First-principles data

alarsite (AlAsO4), biaxially strained by +2% in the (0001) plane / GGA-PBE / mean atomic volume: 15.0 Å³/atom [measured: unstrained AlAsO4 (P3121): volume 13.61 Å³/atom (173 K, diffraction)]
KCsO (space group F-43m, no. 216), biaxially strained by +0.8% in the (111) plane / MACE-MPA-0 (machine-learned potential) / mean atomic volume: 27.2 Å³/atom
HgCdSeTe (space group Pmm2, no. 25) / GGA-PBEsol / mean atomic volume: 31.5 Å³/atom
ZrHfN2 (space group C2/m, no. 12) / GGA-PBEsol / mean atomic volume: 11.6 Å³/atom
Zr2SrBaO6 (space group P4/mmm, no. 123), biaxially strained by -0.75% in the (001) plane / rigid-ion Morse (force field) / mean atomic volume: 14.4 Å³/atom
α-Al2O3 / GGA-PBE / mean atomic volume: 8.8 Å³/atom [measured: volume 8.50 Å³/atom (diffraction)]
MgSnSe2 (space group P4/mmm) / r2SCAN+rVV10 / mean atomic volume: 23.9 Å³/atom
Ti2TaMoSi4 (space group Pmm2) / vdW-DF-cx / mean atomic volume: 15.0 Å³/atom
CuFe5Se6 (space group R-3, no. 148), biaxially strained by +1% in the (0001) plane / GGA-PBE / mean atomic volume: 16.3 Å³/atom
WSiC2 (space group P3m1), P3m1 order with 38% unlike pairs / GGA-PBEsol / mean atomic volume: 11.5 Å³/atom
Cd5S4Se (space group R3m, no. 160), biaxially strained by +0.8% in the (10-10) plane / GGA-PBEsol / mean atomic volume: 25.6 Å³/atom
ScCuTi2O6 (space group I-42m) / GGA-PBE / mean atomic volume: 10.7 Å³/atom